Calculated properties

Calculations on tetragonal RuNiTi2 (P4/mmm, #123) with PET-OMat-S (machine-learned potential) (remark: without LO-TO splitting) yield a highest zone-center phonon frequency of 333 cm-1.
Calculations on rhombohedral GaAl3S6 (R3, #146) ((0001) in-plane biaxial strain of +0.8%) with PBE (remark: without LO-TO splitting) yield a highest zone-center phonon frequency of 377 cm-1.
With PET-OMat-S (machine-learned potential), we obtain for tetragonal tungsten disilicide (WSi2) (P4/mmm, #123) (remark: without LO-TO splitting) a highest zone-center phonon frequency of 488 cm-1. In experiments on WSi2 (I4/mmm), the highest zone-centre phonon is 450 cm⁻¹ (film, Raman scattering).
With PET-MAD-S 1.6 (machine-learned potential), we obtain for tetragonal Ge9Si (I-4m2, #119) (remark: without LO-TO splitting) a highest zone-center phonon frequency of 383 cm-1.
With rev-vdW-DF2, we obtain for BP (Fmm2) (remark: without LO-TO splitting) a highest zone-center phonon frequency of 957 cm-1. Measurements on BP (zinc blende, F-43m) find a highest zone-centre phonon of 794 cm⁻¹ (300 K, Raman scattering).
With PBEsol, we obtain for orthorhombic SnSiO4 (Cmmm, #65) (remark: without LO-TO splitting) a highest zone-center phonon frequency of 826 cm-1.
With PBE, we obtain for monoclinic HfW2Ti5C8 (C2/m, #12) (remark: without LO-TO splitting) a highest zone-center phonon frequency of 726 cm-1.
Calculations on cubic perovskite rubidium calcium bromide with r²SCAN (remark: without LO-TO splitting) yield a highest zone-center phonon frequency of 216 cm-1.
Calculations on Sn2SSe (P4/mmm) (+1.6% uniaxial strain along [100]) with SevenNet-0 (machine-learned potential) (remark: without LO-TO splitting) yield a highest zone-center phonon frequency of 70 cm-1.
Calculations on W2IrAg (Pmm2) with PBE (remark: without LO-TO splitting) yield a highest zone-center phonon frequency of 216 cm-1.
Calculations on trigonal InGaN2 (P3m1, #156) (ε_[1-100] = -4.5%, uniaxial) with LDA (remark: without LO-TO splitting) yield a highest zone-center phonon frequency of 675 cm-1.
With PBE, we obtain for trigonal Ca3SiSe (P3m1, #156) (remark: without LO-TO splitting) a highest zone-center phonon frequency of 321 cm-1.
Calculations on monoclinic BaSrIn2O5 (Cc, #9) with SevenNet-0 (machine-learned potential) (remark: without LO-TO splitting) yield a highest zone-center phonon frequency of 601 cm-1.
Calculations on orthorhombic CdZn5Te6 (Amm2, #38) with SevenNet-0+D3(BJ) (machine-learned potential) (remark: doubtful: it relaxed to a cell whose proportions differ from the given one's by over 8%; without LO-TO splitting) yield a highest zone-center phonon frequency of 223 cm-1.
Calculations on tetragonal B2AsSb (P-4m2, #115) ((001) in-plane biaxial strain of +1%) with PBE (remark: without LO-TO splitting) yield a highest zone-center phonon frequency of 646 cm-1.
With PBE, we obtain for cubic TiW (Pm-3m, #221) (ε_[111] = -1.2%, uniaxial) (remark: without LO-TO splitting) a highest zone-center phonon frequency of 243 cm-1.
With rVV10, we obtain for trigonal Sn2S2SeTe (P3m1, #156) (at the lattice parameters of Mo2S2SeTe) (remark: without LO-TO splitting) a highest zone-center phonon frequency of 359 cm-1.
Calculations on cubic La4SbBi3 (Pm-3m, #221) with AM05 (remark: without LO-TO splitting) yield a highest zone-center phonon frequency of 124 cm-1.
Calculations on rock-salt niobium carbide (Fm-3m, #225) ((001) in-plane biaxial strain of +1.5%) with MEAM (force field) (remark: without LO-TO splitting) yield a highest zone-center phonon frequency of 560 cm-1. Measurements on unstrained NbC (Fm-3m) find a zone-centre TO phonon of 17 THz (zone-centre optical mode, TO and LO not distinguished).
Calculations on monoclinic Al6N5P (Cm, #8) with SevenNet-0 (machine-learned potential) (remark: without LO-TO splitting) yield a highest zone-center phonon frequency of 703 cm-1.
Calculations on trigonal hafnium ditelluride (HfTe2) (P-3m1, #164) with PBE+D3(BJ) (remark: without LO-TO splitting) yield a highest zone-center phonon frequency of 185 cm-1.
Calculations on LaTi2SbO6 (Cm) with SevenNet-l3i5 (machine-learned potential) (remark: without LO-TO splitting) yield a highest zone-center phonon frequency of 567 cm-1.
With PBEsol, we obtain for rhombohedral zinc silicon nitride (ZnSiN2) (R3m, #160) (remark: without LO-TO splitting) a highest zone-center phonon frequency of 999 cm-1.
With PBEsol, we obtain for YBiSbO4Br (I4/mmm) (remark: without LO-TO splitting) a highest zone-center phonon frequency of 562 cm-1.